Computed values

When Ba2TeCl2 (space group P-3m1) is calculated with r²SCAN+rVV10, the ΔEf is -2.65 eV/atom.
When barium indate (space group #46) is calculated with r²SCANh, the ε∞ is 3.91, the lowest optical phonon frequency at Γ is 81 cm-1 and the frequency of the highest optical mode at the Γ point (LO–TO splitting included) is 657 cm-1.
When the NbCaO4 (1 1 0) surface (space group #2) is calculated with r2SCAN, the specific surface energy is 0.63 J m-2.
When Al2Ag10La (space group #69) is calculated with r2SCAN, the ΔEf is -0.13 eV/atom.
When iridarsenite (IrAs2) (space group P21/c) (temperature: 300) is calculated with HSE06, the component of the lattice thermal conductivity tensor along c at room temperature (DFT-HSE06, BTE) is 39.74 W/(m·K).
When CsCd2Br5 (space group P21/m) is calculated with r²SCAN+rVV10, the lowest optical phonon frequency at Γ is 15 cm-1 and the frequency of the highest optical mode at the Γ point (LO–TO splitting included) is 235 cm-1.
When Ba5V3O13 (space group P63/m) is calculated with r2SCAN, the total magnetic moment per atom is 0.00 μ_B/atom.
When IrMg4Ca (space group #51) is calculated with r2SCAN, the total magnetic moment per atom is 0.00 μ_B/atom.
We ran HSE06 on Ba2CN2Cl2 (space group #12) and found that its total magnetic moment per atom is 0.00 μ_B/atom.
Experimentally, NiO (Fm-3m) has a highest zone-centre phonon of 399 cm⁻¹ (at room temperature, by infrared reflectivity, on a single crystal). When NiO (space group Fm-3m) is calculated with HSE06, the highest Γ-point phonon frequency without LO–TO splitting (HSE06) is 382 cm-1, the IR intensity of the strongest mode (HSE06) is 1120 km/mol per formula unit, the volume-normalized sum of all IR mode intensities calculated with HSE06 is 61.56 km/mol per Å³, the relative contribution of the most intense peak to the total infrared intensity at the HSE06 level is 100 % and the frequency ω of the mode with the highest IR intensity at the HSE06 level is 382 cm-1.
When Mg2HgF6 (space group P-31m) is calculated with an optimally tuned hybrid (PBE-based), the optimally tuned αSR is 43.8 % and the ⟨r²⟩ − ⟨r⟩² of the Wannier function used for tuning is 0.55 Å².
We ran Boltzmann equation in r²SCAN+rVV10 on GaSc2S (space group #63) (remark: without scattering by electrons; metallic, and in good metals electrons carry most of the heat; the lattice part leaves out scattering by electrons, so may be too high) and found that its r2SCAN Boltzmann-transport lattice thermal conductivity anisotropy (highest/lowest direction) at room temperature is 1.90, its r2SCAN BTE phonon thermal conductivity κph in the direction of poorest heat conduction at room temperature is 8.23 W/(m·K), its κl,avg (300 K, phonon BTE, r2SCAN) is 12.51 W/(m·K) and its r²SCAN+rVV10 κl,avg at room temperature and grain size d = 20 nm is 4.35 W/(m·K).
When Co5MnHf2B2 (space group #127) is calculated with r2SCAN, the ΔEf is -0.48 eV/atom.
We ran r2SCAN on the (11-2) surface of Cu2MgGeSeS3 (space group Cm) and found that its specific surface energy is 0.57 J m-2.
When LaIrSi3 (space group I4mm) is calculated with the bands' velocities (r²SCAN, with PBEsol's spin-orbit correction), the ħω_p (r²SCAN) is 3.88 eV.
We ran isotropic Eliashberg theory in r²SCAN on Al2Y6N (space group #225) and found that its r2SCAN-based isotropic Migdal–Eliashberg critical temperature corrected for spin-orbit interaction where applicable is 4.5 K.
We ran r2SCAN on the AlNdBaO4 (1 0 1) surface (space group #107) (remark: may be polar) and found that its specific surface energy is 1.42 J m-2.
When Hf4BN3 (space group #166) (spin-orbit: if heavy) is calculated with Eliashberg theory (on r²SCAN's linear response, with PBEsol's spin-orbit correction), the r2SCAN-based isotropic Migdal–Eliashberg critical temperature corrected for spin-orbit interaction where applicable is 7.0 K, the anisotropic Eliashberg Tc (r2SCAN, with any spin-orbit correction) is 8.3 K, the EPC constant λ is 0.74, the logarithmic average phonon frequency ω_log is 22.8 meV, the electronic heat capacity coefficient calculated with r2SCAN, after any correction for spin-orbit interaction is 7.83 mJ/(mol K²) and the clean-limit London penetration depth (r2SCAN, with any spin-orbit correction) is 50 nm.
When SnTi4C3 (space group #194) is calculated with the Boltzmann equation for a metal (on r²SCAN's electron-phonon coupling, with PBEsol's spin-orbit correction), the electron mean free path λ at room temperature (r2SCAN, with any SOC correction) is 9.8 nm, the electron-phonon resistivity ρe-ph at room temperature is 21.64 micro-ohm cm, the 300 K resistivity of 8-nm-wide square nanowires from r2SCAN, corrected for spin-orbit interaction where applicable is 35.7 micro-ohm cm, the electron Drude lifetime τD at room temperature from r2SCAN, with spin–orbit correction if any is 18.7 fs, the r2SCAN electrical resistivity anisotropy ratio (max/min, including any SOC correction) is 1.84 and the phonon-limited resistivity at room temperature along the most conductive direction (r2SCAN, with any spin-orbit correction) is 18.34 micro-ohm cm.
When Ir2Mo (space group #62) is calculated with r2SCAN, the shear modulus is 200 GPa and the modulus of elasticity in tension is 503 GPa.
When Ga2Mg2BaN4 (space group #83) (temperature: 300, grain: 20) is calculated with Boltzmann equation in r²SCAN, the κl,avg (300 K, phonon BTE, r2SCAN) is 7.82 W/(m·K), the r2SCAN BTE phonon thermal conductivity κph in the direction of poorest heat conduction at room temperature is 5.57 W/(m·K), the r2SCAN Boltzmann-transport lattice thermal conductivity anisotropy (highest/lowest direction) at room temperature is 2.21, the mean relative phonon linewidth at room temperature (BTE, r2SCAN) is 1.37 %, the fractional contribution of intermode tunnelling to κph at room temperature from the phonon Boltzmann equation in r2SCAN is 3.63 % and the direction-averaged κL (r2SCAN, 300 K, 20 nm grains) is 3.07 W/(m·K).
We ran r²SCAN+U on manganese metagermanate ilmenite and found that its ΔEf is -2.00 eV/atom.
We ran harmonic phonons in HSE06 (as a correction to r²SCAN's) on magnesium hafnate (space group #161) and found that its HSE06 rms displacement of O along one axis at 298 K is 0.071 Å and its O-projected mean phonon frequency ⟨ω⟩ from HSE06 is 450 cm-1.
We ran r²SCAN+rVV10 on the In4Sb3P (3 3 1) surface (space group #215) and found that its specific surface energy is 0.69 J m-2.